| Formula | Space group | System | expt. | Method | Result |
|---|---|---|---|---|---|
| Ag1 Ba2 N1 Zn1 | P4/mmm | - | - | r2SCAN | density of states N(E) averaged over approximately EF ± 0.2 eV 0.609 states/eV per atom; polarization-averaged intraband plasma energy 4.597 eV; intraband plasma frequency ωp (E ∥ ab) 3.888 eV; c-axis Drude plasma frequency 5.759 eV; ρ × λ (directional average) 14.27 10⁻¹⁶ Ω m²; resistivity–mean free path product in the basal plane 19.31 10⁻¹⁶ Ω m² |
| Cd1 Mn2 Si1 | P4/mmm | - | - | HSE06 | density of states N(E) averaged over approximately EF ± 0.2 eV 0.356 states/eV per atom; DOS spin polarization near EF -34.05 %; maximum site-projected spin moment 4.263 μ_B |
| Ag3 Zr2 | P4/nmm | +1% isotropic strain within the (100) plane | - | mBEEF | density of states N(E) averaged over approximately EF ± 0.2 eV 0.580 states/eV per atom |
| Ag1 Ir1 Sc2 | Fm-3m | using the Sc2IrCu cell parameters | - | v2-sregTM | density of states N(E) averaged over approximately EF ± 0.2 eV 0.556 states/eV per atom; Fermi-surface average of vF 4.800 10⁵ m/s |
| VRhCoZn | I-4m2 | at 20 GPa | - | PBEsol | density of states N(E) averaged over approximately EF ± 0.2 eV 0.476 states/eV per atom; Fermi-surface average of vF 4.150 10⁵ m/s |
| Fe1 Ge3 Mn4 | P4/mmm | - | - | r2SCAN | density of states N(E) averaged over approximately EF ± 0.2 eV 0.498 states/eV per atom; DOS spin polarization near EF -12.87 %; maximum site-projected spin moment 3.539 μ_B |
| cobalt aluminide | P6/mmm | - | - | PBEsol | density of states N(E) averaged over approximately EF ± 0.2 eV 1.173 states/eV per atom; DOS spin polarization near EF -62.21 %; maximum site-projected spin moment 0.593 μ_B |
| Si6 Ta1 V2 | C222 | using the TaNb2Si6 cell parameters | - | r2SCAN | density of states N(E) averaged over approximately EF ± 0.2 eV 0.472 states/eV per atom |
| Mo2 Nb1 Ti1 | Imm2 | - | - | LDA | density of states N(E) averaged over approximately EF ± 0.2 eV 0.888 states/eV per atom; Fermi-surface average of vF 4.161 10⁵ m/s |
| La2AsTe | P4/mmm | - | - | PBEsol | density of states N(E) averaged over approximately EF ± 0.2 eV 0.406 states/eV per atom; Fermi-surface average of vF 6.442 10⁵ m/s; Voigt–Reuss–Hill shear modulus 36.12 GPa; VRH Young's modulus 91.99 GPa; elastic constant C11 114.3 GPa; elastic constant C12 71.32 GPa |
| Ge2 Sn1 | P-3m1 | - | - | WC | density of states N(E) averaged over approximately EF ± 0.2 eV 0.063 states/eV per atom |
| ordered ScAl0.5Ga0.5 | Fm-3m | - | - | MS2 | density of states N(E) averaged over approximately EF ± 0.2 eV 0.390 states/eV per atom; Fermi-surface average of vF 3.361 10⁵ m/s |
| Cu3 Mo1 Ti4 | P4/mmm | - | - | OFR2 | density of states N(E) averaged over approximately EF ± 0.2 eV 0.830 states/eV per atom; DOS spin polarization near EF -3.36 %; maximum site-projected spin moment 0.679 μ_B |
| ThCr2Si2-type LaCo2P2 | I4/mmm | at 4 GPa | LaCo2P2 (tetragonal ThCr2Si2-type, I4/mmm) at ambient pressure: ordered moment 0.44 μB (for Co, neutron powder diffraction) | LDA | density of states N(E) averaged over approximately EF ± 0.2 eV 0.820 states/eV per atom; DOS spin polarization near EF 17.92 %; maximum site-projected spin moment 0.411 μ_B |
| ordered Sn0.5Ge0.4Si0.1 | R3m | - | - | r2SCAN | density of states N(E) averaged over approximately EF ± 0.2 eV 0.101 states/eV per atom |
| Al1 Ni4 Y1 | Cmmm | - | - | r2SCAN | density of states N(E) averaged over approximately EF ± 0.2 eV 0.526 states/eV per atom; ρ × λ (directional average) 14.13 10⁻¹⁶ Ω m² |
| Bi1 Cd1 In1 Mg1 | Pmmm | -2.4% axial strain along [001] at fixed cross-section | - | mBEEF | density of states N(E) averaged over approximately EF ± 0.2 eV 0.380 states/eV per atom; Fermi-surface average of vF 9.925 10⁵ m/s |
| Ge1 Hf2 Te3 | P-3m1 | - | - | optB88-vdW | density of states N(E) averaged over approximately EF ± 0.2 eV 0.691 states/eV per atom |
| TiRuAl6 | P4/mmm | - | - | HISS | density of states N(E) averaged over approximately EF ± 0.2 eV 0.302 states/eV per atom |
| zirconium ditelluride | R-3m | -0.5% isotropic strain within the (0001) plane | - | HSE06+D3(BJ) | density of states N(E) averaged over approximately EF ± 0.2 eV 0.213 states/eV per atom; Fermi-surface average of vF 6.073 10⁵ m/s; elastic strain energy 0.537 meV atom⁻¹; average in-plane stress (tensile positive) -0.426 GPa |
| Ir1 Ni3 Pt5 | P31m | - | - | PBEsol | density of states N(E) averaged over approximately EF ± 0.2 eV 1.676 states/eV per atom; DOS spin polarization near EF -26.75 %; Voigt–Reuss–Hill shear modulus 107.1 GPa; VRH Young's modulus 283.2 GPa; elastic constant C11 456.1 GPa; elastic constant C12 207.8 GPa |
| HfCoNiSi3 | R3m | - | - | r2SCAN+rVV10 | density of states N(E) averaged over approximately EF ± 0.2 eV 0.313 states/eV per atom |
| ordered MoSe0.5Te1.5 | Pm | +1.5% uniaxial strain parallel to [100] | - | vdW-DF2 | density of states N(E) averaged over approximately EF ± 0.2 eV 0.336 states/eV per atom; elastic strain energy 1.872 meV atom⁻¹; uniaxial stress σ (positive in tension) 1.341 GPa |
| N4 Ta1 W3 | Amm2 | - | - | vdW-DF-cx | density of states N(E) averaged over approximately EF ± 0.2 eV 0.449 states/eV per atom |